DD-RSH-CAM run on MgTiF6 (Fm-3m) finished: calculated lowest direct bandgap = 11.54 eV
LAK run on ordered Ge0.25Si0.75O2 (P-4, no. 81) finished: calculated lowest direct bandgap = 5.737 eV
HISS run on MgZn2WAs4 (I-42m) (remark: doubtful) finished: calculated lowest direct bandgap = 0.791 eV
DD-r2SCANH run on fergusonite NbLuO4 (C2/c, no. 15), +2.4% axial strain in the [100] direction finished: calculated lowest direct bandgap = 6.193 eV
HSE run on Al2AsSb (I-42d) finished: calculated lowest direct bandgap = 1.853 eV
evGW@r2SCAN run on MgZn5O6 (P3m1) finished: calculated lowest direct bandgap = 3.710 eV
HSE run on TaRb2SI5 (I4mm, no. 107), with the lattice vectors of Rb2TaSBr5 finished: calculated lowest direct bandgap = 1.401 eV
N12-SX run on Rb2CsTeF (P4/mmm, no. 123) finished: calculated lowest direct bandgap = 2.923 eV
DD-r2SCANH run on LaSbS2F2 (Pmn21, no. 31), (001)-plane biaxial strain: +2.25% finished: calculated lowest direct bandgap = 2.876 eV
evGW0@PBEsol run on CdGaAsS (R3m), +1% biaxial strain in the (0001) plane finished: calculated lowest direct bandgap = 1.357 eV
DD-PBE0 run on chalcopyrite AlAgS2 (I-42d, no. 122), (001)-plane biaxial strain: +2.4% finished: calculated lowest direct bandgap = 3.225 eV; vs expt.: unstrained AlAgS2 (I-42d): band gap 3.13 eV (single crystal, room-temperature gap)
HSE run on InGaAl3N5 (Imm2) finished: calculated lowest direct bandgap = 2.958 eV
HSE run on SnBe2GeSb2As2 (C2, no. 5) finished: calculated lowest direct bandgap = 0.821 eV, orientationally averaged effective hole mass (harmonic average) = 0.149 m_0
MN15 run on CdSO4 (Cmcm, no. 63), with the lattice vectors of CaSO4 finished: calculated lowest direct bandgap = 7.470 eV
GGA-PBEsol run on ordered Si0.5Ge0.5 (P63mc, no. 186) finished: calculated lowest direct bandgap = 0.697 eV
LDA run on rock-salt ZnO, applied [110]–[001] shear of +3.6% finished: calculated lowest direct bandgap = 2.569 eV; vs expt.: unstrained ZnO (wurtzite, P63mc): band gap 3.44 eV (low temperature)